{"compound": "ilmenite-type SnZnO3", "space_group": "R-3, #148", "expt.": "band gap = 3.7 eV (powder, optical absorption)", "method": "HSE06", "theoretical energy band gap [eV]": 3.4}
{"compound": "GeSi4C4Sn", "space_group": "I-4, #82", "system": "-0.75% uniaxial strain parallel to [001]", "method": "HSE06", "theoretical energy band gap [eV]": 1.7}
{"compound": "SnTe2", "space_group": "Pnnm, #58", "method": "r²SCAN+SOC", "theoretical energy band gap [eV]": 0.0}
{"compound": "Ti2Mg2SrO7", "space_group": "Imm2, #44", "system": "-1% uniaxial strain parallel to [100]", "method": "RS-DDH", "theoretical energy band gap [eV]": 4.3}
{"compound": "V4As2CN", "space_group": "P-3m1", "system": "on the lattice of V4Au2CN", "method": "PBEsol+DMFT", "theoretical energy band gap [eV]": 0.0}
{"compound": "CuAuPtHf", "space_group": "I-4m2, #119", "method": "HSE06", "theoretical energy band gap [eV]": 0.0}
{"compound": "In2HgSe2Te2", "space_group": "C2, #5", "method": "evGW0@r²SCAN", "theoretical energy band gap [eV]": 1.4}
{"compound": "PbSr2O4", "space_group": "I4/mmm, #139", "system": "fixed Sr2GeO4 cell", "expt.": "PbSr2O4 (Pbam): optical gap = 1.75 eV (roughly, at room temperature, by diffuse reflectance, on a powder)", "method": "HSE06", "theoretical energy band gap [eV]": 3.1}
{"compound": "Sc6InGaN8", "space_group": "R3m", "method": "RS-DDH", "theoretical energy band gap [eV]": 1.2}
{"compound": "AlB5P5As", "space_group": "Pm, #6", "system": "uniaxial [010] strain of +2%, laterally clamped", "method": "GFN1-xTB (tight binding)", "theoretical energy band gap [eV]": 0.5}
{"compound": "NiO", "space_group": "R-3m, #166", "system": "-1.5% uniaxial strain parallel to [11-20]", "expt.": "unstrained NiO (R-3m): band gap = 4.0 eV (powder, O K-edge x-ray emission and absorption)", "method": "HSE06", "remark": "doubtful: the k-points may have missed a band edge, or a crossing of bands", "theoretical energy band gap [eV]": 4.6}
{"compound": "Na2LiSb", "space_group": "P63/mmc", "method": "HSEsol", "theoretical energy band gap [eV]": 1.3}
{"compound": "RhMg2", "space_group": "I4/mcm, #140", "method": "N12-SX", "theoretical energy band gap [eV]": 0.0}
{"compound": "ZnCdMg2Te4", "space_group": "I-42m, #121", "method": "HSE06", "theoretical energy band gap [eV]": 2.4}
{"compound": "In3Ni2Sr", "space_group": "P6/mmm, #191", "method": "LDA", "theoretical energy band gap [eV]": 0.0}
{"compound": "MoNbB2", "space_group": "Pmc21, #26", "method": "SG4", "theoretical energy band gap [eV]": 0.0}
{"compound": "PtBaSO6", "space_group": "P312, #149", "method": "r²SCAN+D3(BJ)", "theoretical energy band gap [eV]": 2.6}
{"compound": "Ca2PtO4", "space_group": "Cmmm", "method": "B1WC", "theoretical energy band gap [eV]": 2.9}
{"compound": "NbAlBa2O6", "space_group": "Fm-3m, #225", "system": "at 3 GPa", "method": "HISS+SOC", "theoretical energy band gap [eV]": 5.2}
{"compound": "Au2GeSTe2", "space_group": "P3m1", "method": "M06-SX", "theoretical energy band gap [eV]": 0.0}
{"compound": "Al2ZnCuLa", "space_group": "I-4m2, #119", "system": "fixed LaAuZnAl2 cell", "method": "HSE06", "theoretical energy band gap [eV]": 0.0}
{"compound": "Co5W", "space_group": "P-62m, #189", "system": "fixed CuCo5 cell", "method": "r²SCAN", "theoretical energy band gap [eV]": 0.0}
{"compound": "CuSnTe2", "space_group": "R-3m", "method": "HSE06", "theoretical energy band gap [eV]": 0.0}
{"compound": "PtNi", "space_group": "R-3m", "system": "+1% biaxial strain in the (11-20) plane", "expt.": "unstrained Pt0.5Ni0.5 (alloy, disordered fcc, Fm-3m): band gap = 0 eV (a metal, no gap)", "method": "LDA", "theoretical energy band gap [eV]": 0.0}
{"compound": "Sn3As2P", "space_group": "C2/m, #12", "method": "HISS", "theoretical energy band gap [eV]": 0.8}
{"compound": "Sr3BaS4", "space_group": "P4/mmm, #123", "system": "at 2 GPa", "method": "HSE06", "theoretical energy band gap [eV]": 3.2}
{"compound": "Al3Pt4Ti", "space_group": "P4/mmm, #123", "system": "fixed TiRh4Al3 cell", "method": "HSEsol", "theoretical energy band gap [eV]": 0.0}
{"compound": "Pt3Se4Te2", "space_group": "P-3m1", "method": "PBEsol+SOC", "theoretical energy band gap [eV]": 0.0}
{"compound": "BiCuO4", "space_group": "Cmmm", "method": "LDA (VWN)", "theoretical energy band gap [eV]": 0.0}
{"compound": "ScGdO3", "space_group": "Pnma, #62", "system": "uniaxial [100] strain of +3%, laterally clamped", "method": "HSE06", "theoretical energy band gap [eV]": 6.0}
{"compound": "Ag3PdN", "space_group": "Pm-3m, #221", "method": "HSE06", "theoretical energy band gap [eV]": 0.0}
{"compound": "Ti2Rh2CoNi3", "space_group": "Fmmm", "method": "r²SCAN+rVV10", "theoretical energy band gap [eV]": 0.0}